We ran r²SCAN on WFePd4 in P4/mmm and found that its plasma frequency is 5.38 eV, its rms Fermi velocity is 5.33 ×10⁵ m/s, its resistivity times mean free path is 9.80 ×10⁻¹⁶ Ω m², its lowest plasma frequency is 2.15 eV, its highest plasma frequency is 6.41 eV and its resistivity times mean free path along best axis is 6.96 ×10⁻¹⁶ Ω m².
When CaPd2P2 in I4/mmm is calculated with r²SCAN (remark: metallic, and in good metals electrons carry most of the heat), the electronic thermal conductivity by Wiedemann Franz at 300 K is 36 W/(m K), the bulk over shear modulus is 2.38, the longitudinal sound speed is 5.50 km/s, the transverse sound speed is 2.86 km/s, the mean sound speed is 3.20 km/s, the Debye temperature is 373 K and the minimum lattice thermal conductivity is 0.96 W/(m K). In experiments on CaPd2P2 (I4/mmm), the Debye temperature is 278 K (single crystal, calorimetric, relaxation calorimetry).
We ran HSE on V5Se8 in C2/m and found that its calculated least direct gap is 0.66 eV.
When Pd2PtSb in P4/mmm is calculated with r²SCAN, the volume is 16.4 Å³/atom.
When Y2Ni3Al in P63/mmc is calculated with r²SCAN, the interband ε2 (0.5 eV) is 45, the interband ε2 (0.75 eV) is 39, the interband ε2 (1 eV) is 41, the interband ε2 (1.25 eV) is 31, the interband ε2 (1.5 eV) is 28 and the interband ε2 (2 eV) is 25.
When Y2Pd3AuAl4 in P-4m2 is calculated with r²SCAN, the unscreened plasma energy of free electrons is 5.29 eV, the least unscreened plasma energy over polarisations is 4.50 eV, the lowest plasmon is 12.70 eV, the plasmonic quality −ε1/ε2 at 633 nm is 1.2, the sunlight absorbed by an opaque piece is 31 % and the daylight through a 10 nm film is 46 %.
We ran r²SCAN on K2PbMgO4 in P2/m and found that its hole mass (at 11° from a) is 1.2 m_e, its hole mass (at 11° from the normal to the ab plane) is 4.1 m_e and its hole mass (along b) is 4.1 m_e.
When LaY2Sn7 in Cmmm is calculated with r²SCAN, the electrons per atom (filled shells, Sn 5s) is 1.5, the band centre from the Fermi level (filled shells, Sn 5s) is -7.12 eV, the electrons per atom (filled shells, Sn 5p) is 2.5 and the band centre from the Fermi level (filled shells, Sn 5p) is -2.65 eV.
When LaCo2Ge in P63/mmc is calculated with r²SCAN, the interband ε2 (3 eV) is 10 and the interband ε2 (5 eV) is 7.0.
When UTcS3 in Pnma is calculated with r²SCAN, the sizes of spin moments (with spin-orbit coupling, U) is 1.77 μB, the sizes of spin moments (with spin-orbit coupling, Tc) is 0.71 μB and the net spin moment (with spin-orbit coupling) is 0.90 μB per formula unit.
When K14Cd9Tl21 in P-62m is calculated with r²SCAN, the states at the Fermi level is 0.17 per eV per atom.
When Sc4SnC2Sb in P-6m2 is calculated with r²SCAN, the formation energy is -0.83 eV/atom.
When GaCrWO6 in P42nm is calculated with r2SCAN+U, the electrons per atom (filled shells, Ga 4s) is 0.5, the band centre from the valence band top (filled shells, Ga 4s) is -6.80 eV, the electrons per atom (filled shells, Ga 4p) is 0.7, the band centre from the valence band top (filled shells, Ga 4p) is -4.96 eV, the electrons per atom (filled shells, Cr 3d) is 4.0 and the band centre from the valence band top (filled shells, Cr 3d) is -2.12 eV.
When Y2Mg3Ag4 in P-3m1 is calculated with r²SCAN, the mean Bader charge (Y) is 1.59 e, the mean Bader charge (Mg) is 1.30 e and the mean Bader charge (Ag) is -1.77 e.
When AgMgCrCl6 in P-31c is calculated with HSE, the calculated least direct gap is 3.32 eV.
We ran r2SCAN+rVV10 on Sn(SH)I in C2/m and found that its band centre from the valence band top (filled shells, S 3p) is -3.02 eV, its electrons per atom (filled shells, I 5p) is 5.3 and its band centre from the valence band top (filled shells, I 5p) is -1.76 eV.
When Cs2Ca3(SO4)4 in P21/c is calculated with r²SCAN, the r2SCAN gap without the coupling is 6.11 eV.
When Li2SrGeO2S2 in C2 is calculated with r²SCAN, the nearest neighbours (Ge–O) is 1.75 Å, the nearest neighbours (Li–O) is 1.84 Å, the nearest neighbours (Ge–S) is 2.23 Å and the nearest neighbours (Sr–O) is 2.56 Å.
When Ag5BiSe4 in C2/m is calculated with r2SCAN shifted to the HSE06 gap + SOC, the refractive index at 589 nm (along b) is 3.13, the refractive index at 589 nm (at 33° from c) is 3.53 and the refractive index at 589 nm (at 19° from a) is 4.31.
We ran r²SCAN on La4Sn2C in I4/mmm and found that its shear modulus is 31.1 GPa, its Young's modulus is 78.5 GPa, its Poisson ratio is 0.26, its density is 6.02 g/cm³, its hydrostatic bulk modulus is 55.4 GPa and its universal anisotropy index is 0.33.
We ran r²SCAN on Co2PS3 in P21 and found that its bulk modulus is 135 GPa.
We ran HSE on LaAlSe3 in C2/m and found that its calculated least direct gap is 2.14 eV and its calculated band gap with spin-orbit coupling is 1.91 eV.
When CuMo2SbO8 in C2/c is calculated with r²SCAN, the elastic constant (C11) is 149 GPa, the elastic constant (C12) is 49.0 GPa, the elastic constant (C13) is 36.9 GPa, the elastic constant (C22) is 132 GPa, the elastic constant (C23) is 42.4 GPa and the elastic constant (C33) is 158 GPa.
We ran r2SCAN+rVV10 on ScHCl in R-3m and found that its sunlight absorbed by an opaque piece is 67 %, its daylight through a 10 nm film is 50 %, its width of hyperbolic range is 0.17 eV and its mean interband ε2 from 800 to 2500 nm is 6.6.